DFT results

[r2SCAN] BiScSeTe2, sheet, +2.4% uniaxial strain along a shortest lattice vector: electron affinity = 4.7 eV
[PBE] ordered Zr0.75Ti0.25O2 in I-42m, No. 121: formation energy = -3.3 eV per atom
[PW91] MnP-type PdGe in Pnma (remark: doubtful: it includes the strain energy of another functional's geometry): formation energy = -0.4 eV per atom
[rSCAN] Si2C3 in R3m, No. 160: density of states within about 0.2 eV of the Fermi level = 0.140 states/eV per atom
[optB88-vdW] orthorhombic PdS2: density of states within about 0.4 eV of the Fermi level = 0.180 states/eV per atom
[PET-MAD-S 1.6 (machine-learned potential)] layered LiCoO2 in R-3m, -1.5% biaxial strain in the (11-20) plane, other dimensions held: energy relative to the unstrained cell = 4.153 meV/atom, mean in-plane stress, positive in tension = -5.717 GPa
[PBE] Al12PbSn in P4/mmm, No. 123, at a pressure of 6 GPa: volume = 29 Å³ per atom
[PET-OMat-S (machine-learned potential)] hcp Mg in P63/mmc, No. 194, at a pressure of 3 GPa: volume = 21 Å³ per atom; vs experimental value: Mg (P63/mmc) at ambient pressure: volume = 23.24 Å³/atom (diffraction)
[PBE] ordered Cd0.5Mg0.5S0.5Se0.5 in P3m1, No. 156: density = 3.896 g/cm³, mean distance to the nearest neighbour = 2.545 Å, lattice constant a = 4.219 Å, lattice constant c = 13.70 Å, mean distance from the Mg site to its 4 nearest neighbours = 2.547 Å
[PET-OMat-S (machine-learned potential)] wurtzite CdTe: volume = 36 Å³ per atom; vs experimental value: CdTe (F-43m): volume = 34.01 Å³/atom (diffraction)
[PET-OMat-S (machine-learned potential)] LaAlGe in I41md: formation energy = -0.7 eV per atom
[PBE] orthorhombic MgSiN2 in Pna21, No. 33, +3% uniaxial strain parallel to [100]: hole mass (harmonic mean over directions) = 1.384 m_e
[rVV10] ScGeSbTe4 in R3m, No. 160: volume = 31 Å³ per atom
[PBEsol] BaGe in Cmcm, No. 63, +2% uniaxial strain parallel to [001]: volume = 32 Å³ per atom; vs experimental value: unstrained BaGe (Cmcm): volume = 32.45 Å³/atom (diffraction)
[PBEsol] Mg2CdZn5Se8 in R3m: calculated band gap = 1.1 eV
[PET-OMAD-S (machine-learned potential)] YInN2 in P4/mmm, at 3 GPa: shear modulus (Hill average) = 105.3 GPa, Young's modulus (Hill average) = 262.9 GPa, elastic constant C11 = 324.1 GPa, elastic constant C12 = 97.18 GPa, elastic constant C13 = 101.0 GPa, elastic constant C33 = 317.6 GPa